Calculated properties

Q: What does PET-OMat-S (machine-learned potential) give for Fe9Pt2Pd (P4/mmm)?
A: The average volume per atom is 13.0 A^3/atom.

Q: What does DFT (PBEsol) give for YBa2Cu3O7 (Pmmm) (-4.5% biaxial strain in the (010) plane)?
A: The average volume per atom is 12.3 A^3/atom.
Experiment gives unstrained YBa2Cu3O7 (Pmmm) a volume of 13.24 Å³/atom (diffraction).

Q: What does PET-MAD-S 1.6 (machine-learned potential) give for Li2TiMoO6 (P4/mmm) (at 5 GPa)?
A: The average volume per atom is 11.0 A^3/atom.

Task: estimate the DFT-LDA result for LiNa5S6 (Amm2).
Answer: average volume per atom 19.9 A^3/atom

Q: What does PET-MAD-S 1.6+D3(BJ) (machine-learned potential) give for CsNa2CuS2 (P4mm)?
A: The average volume per atom is 27.4 A^3/atom.

Q: What does SCAN give for AgMgAuSn (F-43m)?
A: The average volume per atom is 18.7 A^3/atom.

Q: What does DFT (PBEsol) give for K3TaO8 (I-42m) (+1.6% biaxial strain in the (001) plane)?
A: The average volume per atom is 15.3 A^3/atom.

Task: estimate the SevenNet-l3i5 (machine-learned potential) result for ordered W0.5Mo0.5O3 (P4mm).
Answer: average volume per atom 14.5 A^3/atom

Q: What does PET-OMAD-S (machine-learned potential) give for RuIn3 (P4_2/mnm) (+3% uniaxial strain along [001])?
A: The average volume per atom is 22.3 A^3/atom.

Q: What does DFT (PBEsol) give for α-AlPO4 (+1.6% biaxial strain in the (0001) plane)?
A: The average volume per atom is 13.6 A^3/atom.
When unstrained AlPO4 (P3121) is measured, the volume is 12.86 Å³/atom (diffraction).

Q: What does DFT (PBE) give for CaTiO2Se (P3m1)?
A: The average volume per atom is 15.1 A^3/atom.

Q: What does DFT (PBEsol) give for BaSbCl (Cc) (+1% uniaxial strain along [010])?
A: The average volume per atom is 36.1 A^3/atom.

Task: estimate the r2SCAN meta-GGA result for Si2CGe (P-4m2).
Answer: average volume per atom 15.2 A^3/atom

Task: estimate the DFT (PBEsol) result for Ir2Cu3Al3 (P-6m2) (at 6 GPa).
Answer: average volume per atom 13.9 A^3/atom

Q: What does SevenNet-l3i5 (machine-learned potential) give for Ti2TaAg3 (P4/mmm)?
A: The average volume per atom is 17.6 A^3/atom.

Task: estimate the DFT (PBEsol) result for NiO (P6_3/mmc).
Answer: average volume per atom 10.0 A^3/atom
Experiment gives NiO (Fm-3m) a volume of 9.12 Å³/atom (diffraction).

Task: estimate the r2SCAN meta-GGA result for zinc-blende SnC.
Answer: average volume per atom 16.1 A^3/atom

Task: estimate the MACE-MPA-0 (machine-learned potential) result for Fe3Co4PtPd4 (Pmm2) (-0.75% biaxial strain in the (010) plane).
Answer: average volume per atom 13.3 A^3/atom

Q: What does PW91 give for β-GaN (+1.2% biaxial strain in the (110) plane)?
A: The average volume per atom is 12.3 A^3/atom.
Experimentally, unstrained GaN (P63mc) has a volume of 11.52 Å³/atom (diffraction).

Task: estimate the DFT-LDA result for BiSb (R3m).
Answer: average volume per atom 31.3 A^3/atom

Q: What does PET-OMat-S (machine-learned potential) give for rhombohedral Sb (R-3m)?
A: The average volume per atom is 32.0 A^3/atom.
In the lab, it shows a volume of 29.99 Å³/atom (78 K, diffraction).

Q: What does DFT (PBEsol) give for In3NAs2 (I-4m2)?
A: The average volume per atom is 23.3 A^3/atom.

Q: What does DFT (PBEsol) give for Si5Ge4Sn (R3m)?
A: The average volume per atom is 22.3 A^3/atom.

Task: estimate the MACE-MPA-0 (machine-learned potential) result for Cs2Fe2Cl3I3 (Cm) (remark: doubtful: it relaxed to a cell whose proportions differ from the given one's by over 8%).
Answer: average volume per atom 38.6 A^3/atom

Task: estimate the optB88-vdW result for WHfSTe3 (P3m1).
Answer: average volume per atom 26.9 A^3/atom

Task: estimate the DFT (PBEsol) result for L10 PtMn (remark: doubtful: the run may have ended in a false, metastable or unconverged electronic or spin state).
Answer: average volume per atom 13.9 A^3/atom
In the lab, it shows a volume of 13.79 Å³/atom (diffraction).

Task: estimate the SevenNet-0+D3(BJ) (machine-learned potential) result for GaAl2PAs2 (Cm) (-0.75% biaxial strain in the (001) plane).
Answer: average volume per atom 21.7 A^3/atom

Task: estimate the SevenNet-0+D3(BJ) (machine-learned potential) result for Ga3Al3N2P4 (Cm) (-0.8% biaxial strain in the (010) plane).
Answer: average volume per atom 17.1 A^3/atom

Q: What does rev-vdW-DF2 give for orthorhombic SnSe (Pnma)?
A: The average volume per atom is 27.3 A^3/atom.
In the lab, SnSe (Fm-3m) shows a volume of 27.27 Å³/atom (diffraction).

Task: estimate the DFT (PBE) result for Hg2CuTi-type Ti2CoSi (-2% biaxial strain in the (001) plane).
Answer: average volume per atom 13.4 A^3/atom

Q: What does DFT (PBE) give for NbZr3Si2Ge2 (Pm)?
A: The average volume per atom is 17.7 A^3/atom.

Q: What does PET-OMat-S (machine-learned potential) give for Y6ScInN8 (C2/m) (+0.75% uniaxial strain along [001])?
A: The average volume per atom is 14.2 A^3/atom.